SrCaCuO2F2 in Cmcm, No. 63 by DFT (r2SCAN) => elastic Debye temperature 478.3 K
TiO2 (titanium(IV) oxide) in Fd-3m, No. 227 by hybrid DFT (HSE06) => elastic Debye temperature 379.1 K; vs experiment: TiO2 (rutile, P42/mnm): Debye temperature = 752 K (350 to 700 K, calorimetric, average from high-temperature heat capacity, heat capacity Debye fit)
Ta2Re in I4/mmm, No. 139 by DFT (LDA) => elastic Debye temperature 352.2 K
Rb2PbBr2I2 in I4/mmm, No. 139 by vdW-DF3-opt2 => elastic Debye temperature 106.7 K
ordered Sn0.25Si0.75 in P-4m2, No. 115 by DFT (r2SCAN) => elastic Debye temperature 442.1 K
CoIn in Pm-3m by DFT (LDA) => elastic Debye temperature 326.7 K
CsPO2 in P3121, No. 152 by DFT (PBEsol) => elastic Debye temperature 182.7 K
CrNi2AuN in P4/mmm, No. 123 by DFT (PBEsol) (remark: not the ground state) => elastic Debye temperature 418.3 K
Y6As2P3Te in C2/m, No. 12 by DFT (r2SCAN) => elastic Debye temperature 382.2 K
Ta4TiV3Fe4 in P2/m, No. 10 by DFT (PBEsol) => elastic Debye temperature 381.0 K
ScPO4 (scandium(III) phosphate) in Cmcm, No. 63 by DFT (r2SCAN) => elastic Debye temperature 647.3 K
CaHgPH in R-3m, No. 166 by DFT (PBEsol) => elastic Debye temperature 306.8 K
Zr2NbMn2 in Immm, No. 71 by hybrid DFT (HSE06) => elastic Debye temperature 323.4 K
CdI2-type stannic selenide by HSE06+D3(BJ) => elastic Debye temperature 225.3 K; vs experiment: Debye temperature = 180 K (1T, CdI2-type, powder, calorimetric, low-temperature heat capacity)
LaYO2Te in I4mm, No. 107 by DFT (PBEsol) => elastic Debye temperature 290.1 K
Nb2VSiGe5 in C2, No. 5 by DFT (PBEsol) => elastic Debye temperature 526.1 K
AgSeO3 in P21/m, No. 11, constrained to the AgTeO3 lattice by DFT (PBEsol) => elastic Debye temperature 261.7 K
Ag2CdSiSSe3 in Cm, No. 8 by DFT (r2SCAN) => elastic Debye temperature 196.7 K
InAlTe2 in R3m by PET-OMAD-S (machine-learned potential) => elastic Debye temperature 208.1 K
ordered In0.25Ga0.5Al0.25As in P-42m, No. 111 by hybrid DFT (HSE06) => elastic Debye temperature 330.4 K
CdSc2SnO6 in R3, No. 146 by DFT (PBEsol) => elastic Debye temperature 485.1 K
YCuGa in C2/m, No. 12, constrained to the YAgGa lattice by DFT (PBEsol) => elastic Debye temperature 296.6 K
ScPtAg2 in P4/mmm by hybrid DFT (HSE06) => elastic Debye temperature 191.4 K
AgNa2Cl3 in P-3m1 by DFT (LDA) => elastic Debye temperature 253.7 K
RhCu2 in Cmcm, No. 63 by DFT (r2SCAN) => elastic Debye temperature 341.7 K
Sc4PbAsTe2 in P2/m, No. 10 by DFT (r2SCAN) => elastic Debye temperature 302.7 K
CSi7 in P-4m2, No. 115 by DFT (PBEsol) => elastic Debye temperature 655.1 K
In4AlN3As2 in Cm by PET-OMAD-S (machine-learned potential) => elastic Debye temperature 306.4 K
ordered Sn0.1Si0.4Ge0.5 in Imm2, No. 44 by MACE-MPA-0 (machine-learned potential) => elastic Debye temperature 343.6 K
ordered Hg0.25Zn0.75Te in I-42m, No. 121 by DFT (PBEsol) => elastic Debye temperature 195.9 K
K2O (dipotassium monoxide) in Pnma, No. 62 by DFT (PBEsol) => elastic Debye temperature 270.5 K
NbIr2 in C2/m, No. 12, constrained to the CrIr2 lattice by DFT (PBEsol) => elastic Debye temperature 454.3 K